Computed values

With GW (G₀W₀@PBE), we obtain for thortveitite-type In2Ge2O7 (space group C2/m) (+2% uniaxial strain along [010]) a computed band gap of 3.58 eV. In experiments on unstrained In2Ge2O7 (C2/m), the band gap is 4.43 eV.
With LDA, we obtain for Heusler Co2MnSb (space group Fm-3m) a computed band gap of 0.00 eV.
Calculations on NaLaZr2O6 (space group Imm2) (+3.6% biaxial strain in the (001) plane) with HSE06@PBE yield a computed band gap of 5.40 eV.
With r2SCAN+SOC, we obtain for a free-standing 2D crystal of Sn2AsPCl2 a computed band gap of 1.86 eV.
With PBEsol, we obtain for CoF2 (space group P4_2/mnm) (remark: doubtful: the gap is so narrow that the bands may be crossed or inverted) a computed band gap of 0.05 eV.
With GW (G₀W₀@PBE), we obtain for ScAlO3 (space group R3m) a computed band gap of 4.81 eV.
Calculations on Pd2InP (space group Pmn2_1) with MS2 yield a computed band gap of 0.00 eV.
With HSE06@PBE, we obtain for AuPSn2O6 (space group Pmm2) a computed band gap of 1.26 eV.
With HSE06@PBE, we obtain for cubic Ca3PCl3 a computed band gap of 2.87 eV.
With HSE06@PBE, we obtain for h-MgO (space group P63/mmc) (-1.6% biaxial strain in the (11-20) plane) a computed band gap of 4.97 eV. In experiments on unstrained MgO (rock-salt, Fm-3m), the band gap is 7.8 eV (approximate).
With HSE06@PBE, we obtain for Ga3AlN4 (space group P3m1) (at 10 GPa) a computed band gap of 4.05 eV. In the lab, Ga3AlN4 (alloy, P63mc) shows a band gap of 3.95 eV (film, 106 nm, 300 K, spectroscopic ellipsometry).
With PBEsol, we obtain for NbTi3O8 (space group P2/m) a computed band gap of 0.00 eV.
Calculations on argutite (GeO2) with HSEsol yield a computed band gap of 3.04 eV. Experiment gives GeO2 (P42/mnm) a band gap of 4.68 eV (rutile, 10 K, optical absorption).
With HSE06, we obtain for Na2Cu2WO6 (space group C2/m) a computed band gap of 3.60 eV.
Calculations on TaNbO5 (space group Pmc21) with LDA yield a computed band gap of 2.61 eV.
Calculations on kappa-AlCo3C (space group Pm-3m) with PBEsol yield a computed band gap of 0.00 eV.
With PBE, we obtain for Hf4WC5 (space group R-3m) (+2.4% strain applied along the [0001] axis) a computed band gap of 0.00 eV.
With PBEsol0, we obtain for B4P2AsSb (space group Pmm2) a computed band gap of 2.06 eV.
Calculations on RbAgGeF6 (space group P3m1) (+1.6% strain applied along the [0001] axis) with HSE06@PBE yield a computed band gap of 5.04 eV.
Calculations on moissanite-6H (SiC) (biaxial ε∥ = +1%, (0001) plane) with PBEsol yield a computed band gap of 1.87 eV. Experiment gives unstrained SiC (6H, P63mc) a band gap of 3.05 eV (298 K).
With PBEsol, we obtain for Ga3AlO6 (space group R3) a computed band gap of 2.96 eV. Experiment gives Al0.5Ga1.5O3 (alloy, monoclinic beta, C2/m) a band gap of 5.15 eV (film, XPS energy loss onset).
Calculations on rock-salt BaSe (space group Fm-3m) (at 1 GPa) with HSE06@PBE yield a computed band gap of 2.77 eV. When BaSe (Fm-3m) at ambient pressure is measured, the band gap is 3.7 eV.
Calculations on InGa2AlSb4 (space group R3m) with r2SCAN+D3(BJ) yield a computed band gap of 0.35 eV.
Calculations on MnFeCo6 (space group P4/mmm) (+1.6% biaxial strain parallel to (110), zero out-of-plane strain) with PBEsol (remark: doubtful) yield a computed band gap of 0.00 eV.